| crystal | symmetry | case | expt. | theory | remark | result |
|---|---|---|---|---|---|---|
| Zn2SiSe4 | I-42m, no. 121 | - | - | r2SCAN+rVV10 | - | volume 24 Å³/atom |
| BeZnS2(110) | I-42d, no. 122 | - | - | r2SCAN meta-GGA | - | surface energy 0.6 J/m2 |
| UCrRbO6 | P2_1/c, no. 14 | - | volume = 16.04 Å³/atom (293 K, diffraction) | r2SCAN+U | - | volume 16 Å³/atom |
| Fe4CaAs3 | Pnma, no. 62 | - | - | r2SCAN meta-GGA | - | bulk modulus 74 GPa |
| Mo3Zn2O8 | P6_3mc, no. 186 | - | band gap = 1.55 eV (single crystal, photoelectrochemical photocurrent spectrum) | HSE06 hybrid DFT | - | calculated band gap 2.9 eV |
| Sr3Mg8Sc(PO4)8 | P3 | (01-11) surface | - | r2SCAN meta-GGA | - | surface energy 0.7 J/m2 |
| Ga18MgCa17Se18S27 | P3m1, no. 156 | - | - | vdW-DF-cx | - | density 3.66 g/cm³; energy above competing phases 34 meV/atom |
| Fe3Zn4 | P63/m | - | - | r2SCAN meta-GGA | - | energy of formation 0.0 eV/atom |
| CuSrP | P6_3/mmc, no. 194 | elements: metals | - | r2SCAN meta-GGA | another defect is cheaper | energy of the cheapest swap of two unlike atoms 5.06 eV |
| MgCl4 | R-3m, no. 166 | - | - | r2SCAN+rVV10 | - | net moment 0.0 μB/atom |
| Tl2Zr6O | Fm-3m, no. 225 | - | - | the study of doping limits (r2SCAN, against HSE06's band edges) | - | n-type doping limit below the conduction-band bottom -0.45 eV; p-type doping limit above the valence-band top -0.18 eV |
| AlB2-type HfB2 | - | - | - | r2SCAN meta-GGA | - | net moment 0.0 μB/atom |
| Mo12IrSc7O48 | P1, no. 1 | - | - | HSE06 hybrid DFT | - | calculated least direct gap 3.22 eV |
| ZnNi3La3 | Cmcm, no. 63 | - | - | r2SCAN meta-GGA | - | density 7.43 g/cm³; energy above competing phases 0 meV/atom; cohesive energy 4.19 eV/atom; states at Fermi level 0.74 per eV per atom |
| AuKBr3 | Pm-3m, no. 221 | - | - | r2SCAN meta-GGA | - | net moment 0.0 μB/atom |
| sodalite-type Al6Ca4O13 | - | - | - | the study of doping limits (r2SCAN, against HSE06's band edges) | - | n-type doping limit below the conduction-band bottom -0.87 eV |
| Ga6Cu3Co(10-12) | P3m1, no. 156 | - | - | r2SCAN meta-GGA | - | adsorption energy of whole NH3 in r2SCAN -0.89 eV |
| KGdCO3F2 | Fddd, no. 70 | - | - | r2SCAN meta-GGA | - | density 4.59 g/cm³; energy above competing phases -7 meV/atom; cohesive energy 5.78 eV/atom |
| AlCdSbS | R3m, no. 160 | - | - | r2SCAN+rVV10 | - | density 4.51 g/cm³; energy above competing phases 36 meV/atom; cohesive energy 3.29 eV/atom |
| ScRh3Ga2 | Cmmm | (100) surface | - | r2SCAN meta-GGA | - | surface energy 1.8 J/m2 |
| Ga2Sr5As6 | Pbam, no. 55 | - | - | HSE06 hybrid DFT | - | calculated least direct gap 0.53 eV; calculated band gap with spin-orbit coupling 0.52 eV |
| monoclinic Cu2GeS3 | Cc | - | - | a search for surface states (r2SCAN) | - | calculated reach of empty surface states into the gap 0.00 eV; calculated reach of filled surface states into the gap 0.00 eV; calculated part of the gap that surface states fill 0.00 eV |
| Mg4Rh5In | P4/mmm | - | - | r2SCAN meta-GGA | - | volume 15 Å³/atom |
| Sc5Ge4(010) | Pnma, no. 62 | - | - | r2SCAN meta-GGA | - | adsorption energy of whole CH4 in r2SCAN -0.11 eV |
| TiNi2O4 | Fd-3m, no. 227 | - | - | r2SCAN, quasi-harmonic to first order | - | mean linear thermal expansion at 300 K by r2SCAN 6.3 10⁻⁶/K; mean linear thermal expansion from 300 to 1000 K by r2SCAN 7.7 10⁻⁶/K; mean Grüneisen parameter at 300 K by r2SCAN 1.19; thermal pressure coefficient at 300 K by r2SCAN 3.67 MPa/K |
| La4Pd3Sn | Pmm2 | interstitial Si | - | r2SCAN meta-GGA | with one Pd atom pushed out of its site, with the framework broken | binding energy of one added Si atom 0.48 eV |
| Ag2Ga2TeSe3 | C2 | - | - | r2SCAN meta-GGA | - | bulk modulus 54 GPa |
| Al2Ca2O5 | Ima2, no. 46 | - | - | r2SCAN+rVV10 | or more | hole mass in the heaviest direction 50 mₑ |
| Ca2Pt2Zn | Immm | - | - | r2SCAN meta-GGA | - | shear modulus 37 GPa; Young's modulus 98 GPa |
| In2TeSe2 | I4_1md, no. 109 | carriers: electrons | - | HSE06 hybrid DFT | - | least vertical distance from the electrons' band to the next, near its edge, in HSE06, up to 5 eV 0.49 eV |
| TiAg3La2Ca3F18 | P1, no. 1 | - | - | r2SCAN meta-GGA | - | density 5.24 g/cm³; energy above competing phases 107 meV/atom; cohesive energy 5.12 eV/atom |
| Al6MoZr | P4/mmm, no. 123 | - | - | r2SCAN+rVV10 | - | volume 16 Å³/atom |